Simulation summary

rhombohedral cesium germanium trichloride; r2SCANh; computed band gap 3.01 eV
AsI3 (space group R-3), on the r2SCAN+rVV10 structure; CAM-B3LYP; computed band gap 5.33 eV; vs observed: band gap = 2.31 eV (90 K, indirect, optical absorption)
ZnTm₂BaO₅ (space group Pnma); r2SCAN0 (remark: 4f levels left out); computed band gap 5.86 eV
hexagonal copper(II) selenide; HSE06+D3; computed band gap 0.00 eV
CsCl-type CsAu (space group Pm-3m); DFT (PBE); computed band gap 1.09 eV; vs observed: optical gap = 2.6 eV (optical absorption)
copper hydride (CuH) (space group P6₃mc); HSEsol; computed band gap 1.48 eV
lacunar spinel V₄GaS₈ (space group F4̄3m); B3LYP; computed band gap 1.59 eV; vs observed: band gap = 0.2 eV (single crystal, 300 K, extrapolation of the optical conductivity edge)
Hg₃AsS₄Br (space group P6₃mc), r²SCAN-relaxed geometry; G0W0@r2SCAN, plus r2SCAN's shift by spin-orbit coupling; computed band gap 2.66 eV; vs observed: band gap = 2.43 eV (optical absorption)
gadolinium calcium oxyborate (Ca₄GdO(BO₃)₃) (space group Cm); HSE06+D3; computed band gap 6.30 eV
Tl₂TeI₆ (space group P2₁/c), at the r2SCAN+rVV10 geometry; HISS; computed band gap 2.24 eV; vs observed: optical gap = 1.47 eV (optical)
manganese iodide (MnI₂) (space group P3̄m1); DFT (r2SCAN); computed band gap 2.55 eV; vs observed: MnI2 (P-3m1): band gap = 4.4 eV (film, 1 layer, scanning tunnelling microscopy and spectroscopy)
B1 sodium iodide; hybrid DFT (HSE06); computed band gap 4.65 eV; vs observed: band gap = 5.9 eV
cadmium thiogallate (CdGa₂S₄), r²SCAN-relaxed geometry; G0W0@r2SCAN; computed band gap 3.71 eV; vs observed: band gap = 3.44 eV (single crystal, photoelectric measurements)
vacancy-ordered double perovskite rubidium hexabromotellurate (space group Fm3̄m), at the r2SCAN+rVV10 geometry; hybrid DFT (HSE06); computed band gap 2.42 eV; vs observed: optical gap = 2.19 eV (optical)
magnesium niobate (MgNb₂O₆) (space group Pbcn); hybrid DFT (HSE06); computed band gap 5.30 eV; vs observed: optical gap = 4.2 eV (single crystal, 15 K, optical absorption edge)
carlinite (thallium(I) sulfide); PBE0; computed band gap 1.82 eV; vs observed: band gap = 1.12 eV (anti-CdI2-type superstructure, optical absorption)
Pb3BiV3O12 (space group Cc); B3LYP; computed band gap 4.26 eV
holmium nitride (HoN) (space group Fm3̄m); optB88-vdW (remark: 4f levels left out); computed band gap 0.12 eV; vs observed: HoN (Fm-3m): smallest direct gap = 1.48 eV (film, optical spectroscopy)
RbAuCl4 (space group C2/c), on the r2SCAN+rVV10 structure; G0W0@r2SCAN; computed band gap 4.31 eV; vs observed: optical gap = 2.37 eV (layered ABX4 type, monoclinic, powder absorption spectroscopy)
zinc diarsenide (ZnAs₂) (space group P2₁/c); B3LYP; computed band gap 1.16 eV; vs observed: band gap = 0.98 eV (300 K, exciton line in transmission plus binding energy)
KYTe₂O₆ (space group Pnma), r²SCAN-relaxed geometry; G0W0@r2SCAN; computed band gap 5.29 eV
defect chalcopyrite ZnGa2Se4 (space group I-4); r2SCAN0; computed band gap 3.54 eV; vs observed: band gap = 2.2 eV (defect chalcopyrite, 298 K, approximate)
γ-silver(I) tungstate, r²SCAN-relaxed geometry; HLE17; computed band gap 3.23 eV; vs observed: band gap = 3.21 eV (powder, diffuse reflectance)
Ti₂Na₂As₂O (space group I4/mmm); r2SCAN+D4; computed band gap 0.18 eV